Calculated properties

crystal	symmetry	case	functional	remark	result	experiment
Mg₄Zn₃HgAs₄	P1	-	MACE-MPA-0 (machine-learned potential)	doubtful: it relaxed to a cell whose proportions differ from the given one's by over 8%	Voigt–Reuss–Hill shear modulus 10.88 GPa; Hill Young's modulus EH 30.25 GPa; VRH Poisson's ratio 0.390; vL (polycrystal) 3.412 km s⁻¹; polycrystalline shear wave velocity 1.451 km s⁻¹; elastic Debye temperature θD 176.3 K	-
Pt3Al	Fm-3m	on the lattice of Cu3Al	rev-vdW-DF2	-	density of electronic states g(E) within roughly 0.2 eV on either side of the Fermi level 0.485 states/eV per atom; average Fermi velocity 4.615 10⁵ m/s	-
HfSe₃	P2₁/m	-1.5% (001) biaxial strain	MS-B86bl	-	computed band gap 0.2 eV	unstrained HfSe3 (P21/m): band gap = 1.02 eV
PbCd₄SeTe₄	R3m	-	r2SCAN	-	mass per unit volume 5.753 g/cm³; mean nearest-neighbour (NN) spacing 2.817 Å; lattice constant a 4.583 Å; cell parameter along the c axis 59.33 Å; average distance from the Pb site to its 4 nearest neighbors 3.143 Å	-
Fe₃S₄	Fd-3m	-	PBEsol	doubtful	wavenumber of the lowest-lying optical phonon at the Brillouin zone centre (negative if imaginary) -99.43 cm^-1	-
ScPt₂In	Cmcm	-	HSE06	-	V/N 17 A^3/atom	-
Ti2Mo2C3	I4/mmm	-	LAK	-	density of electronic states g(E) within roughly 0.2 eV on either side of the Fermi level 0.515 states/eV per atom	-
SrZn₂O₃	Immm	-1.5% (001) biaxial strain	PBEsol	-	strain energy per atom 4.006 meV/atom; average in-plane normal stress (+ tensile, − compressive) -3.027 GPa	-
RbRhSe₂	R3m	-	PBEsol	-	B0 58 GPa	-
LaScCu₂O₂Te₂	P4mm	in the unit cell of LuScCu₂O₂Te₂	PBEsol	-	wavenumber of the lowest-lying optical phonon at the Brillouin zone centre (negative if imaginary) 65.46 cm^-1	-
Sr₃OS₂	P-3m1	-	DD-r2SCANH	-	computed minimum direct band gap 4.677 eV	-
KNaI₂Cl₄	P-1	-	r2SCAN	-	CBM effective mass 0.98 m₀	-
OsRuFe₂P₈	C2/m	uniaxial [001] strain of -1%	HSE06	-	wavenumber of the lowest-lying optical phonon at the Brillouin zone centre (negative if imaginary) 129.8 cm^-1	-
Sn₂GeSi₉	P3m1	uniaxial [0001] strain of +2.4%	LAK	-	density of electronic states g(E) within roughly 0.4 eV on either side of the Fermi level 0.100 states/eV per atom; strain energy per atom 7.373 meV/atom; stress along the uniaxial loading direction (positive for tension) 4.209 GPa	-
MoRu2Ni	P-6m2	-	HSEsol	-	B0 302 GPa	-
BaCd2	Fd-3m	-	PBEsol	-	direction-averaged ωp 4.044 eV; orientation-averaged ρλ product 12.75 10⁻¹⁶ Ω m²; VRH Poisson's ratio 0.328; vL (polycrystal) 2.745 km s⁻¹; polycrystalline shear wave velocity 1.389 km s⁻¹; elastic Debye temperature θD 151.2 K	-